Simulation summary

PBE0@PBE gives MgS3Zn2 in I-4m2, tetragonal a calculated energy band gap of 4.4 eV.
DFT (LDA) predicts that alpha-quartz silica has a calculated energy band gap of 5.8 eV. Experimentally, it has a band gap of 8.9 eV (α-quartz).
hybrid DFT (HSE06) gives zinc-blende BP in F-43m (+1% uniaxial strain along [111], other dimensions held) a calculated energy band gap of 2.0 eV. Measurements on unstrained BP (F-43m) find a band gap of 2.0 eV (298 K).
GW (G0W0 from PBEsol) predicts that rock-salt magnesium sulfide (+3% [110] uniaxial strain) has a calculated energy band gap of 3.8 eV.
GW (G0W0 from LDA) gives BrLiO3 in R3m, rhombohedral a calculated energy band gap of 6.4 eV.
revPBE+D3(BJ) predicts that zinc-blende cadmium sulphide in F-43m, cubic has a calculated energy band gap of 1.2 eV. As measured, it has a band gap of 2.4 eV (sphalerite).
DFT (PBE) predicts that germania in P42/mnm, tetragonal (constrained to the OsO2 lattice) has a calculated energy band gap of 0.0 eV. Experimentally, unstrained GeO2 (rutile, P42/mnm) has a band gap of 4.6 eV (single crystal, spectroscopic ellipsometry).
GW (G0W0 from PBEsol) predicts that lithium cyanamide in I4/mmm, tetragonal has a calculated energy band gap of 5.9 eV.